Computed values

TaMo2CrN4 (P3m1), at 6 GPa by LDA (remark: doubtful) => density of states within about 0.2 eV of the Fermi level 0.376 states/eV per atom
ZnCaF<sub>4</sub> (P4/mmm) by HSE06@PBE => calculated band gap 6.30 eV
AlInCu<sub>2</sub>O<sub>4</sub> (C2/m) by LDA (remark: doubtful) => hole mass (harmonic mean over directions) 3.090 m_e
In<sub>2</sub>GaAlN<sub>4</sub> (Pm) by PET-OMAD-S (machine-learned potential) => volume 13.2 Å³/atom
GeBiSbTe4 (R3m), +2.4% uniaxial strain along [1-100], other dimensions held by LDA => energy relative to the unstrained cell 4.782 meV/atom, uniaxial stress, positive in tension 2.018 GPa
NbTaLiAgO<sub>6</sub> (R3) by GGA-PBEsol (remark: doubtful: it includes the strain energy of another functional's geometry) => formation energy -2.34 eV/atom
B2 CoAl (Pm-3m) by GGA-PBEsol => density of states within about 0.2 eV of the Fermi level 0.407 states/eV per atom, mean Fermi velocity 2.910 10⁵ m/s, shear modulus (Hill average) 117.7 GPa, Young's modulus (Hill average) 294.1 GPa, elastic constant C11 301.4 GPa, elastic constant C12 142.1 GPa; vs experimental value: Young's modulus = 294 GPa (B2)
ordered Ge<sub>0.125</sub>Si<sub>0.875</sub> (Amm2), pressure: 1.5 GPa by GGA-PBEsol => volume 20.0 Å³/atom
Ti<sub>3</sub>CN<sub>2</sub> (I4/mmm) by WC => density of states within about 0.2 eV of the Fermi level 0.344 states/eV per atom
MnPS<sub>3</sub>, isolated sheet by HSE (remark: not the ground state) => net magnetic moment 1.00 μB/atom
CdHg3S3Te (Pmm2) by rev-vdW-DF2 => volume 23.3 Å³/atom
ordered Ga<sub>0.5</sub>In<sub>0.5</sub>As (C2/m) by GGA-PBEsol => density of states within about 0.2 eV of the Fermi level 0.606 states/eV per atom, mean Fermi velocity 7.080 10⁵ m/s
InSe (I4/mcm), in the unit cell of InTe by GGA-PBE (remark: without LO-TO splitting) => highest zone-center phonon frequency 204 cm-1; vs experimental value: unstrained InSe (gamma (layered), R3m): highest zone-centre phonon = 227 cm⁻¹ (Raman)
AlGa<sub>2</sub>In<sub>2</sub>As<sub>5</sub> (Cm), under uniaxial strain of +0.5% in the [001] direction by GFN1-xTB (tight binding) => volume 24.1 Å³/atom
PtCuAg (P3m1) by GGA-PBEsol => density 14.12 g/cm³, mean distance to the nearest neighbour 2.636 Å, lattice constant a 2.740 Å, lattice constant c 6.628 Å, mean distance from the Pt site to its 12 nearest neighbours 2.742 Å
L12 Al<sub>3</sub>Sc, pressure: 8 GPa by r²SCAN => density of states within about 0.2 eV of the Fermi level 0.273 states/eV per atom, mean Fermi velocity 8.425 10⁵ m/s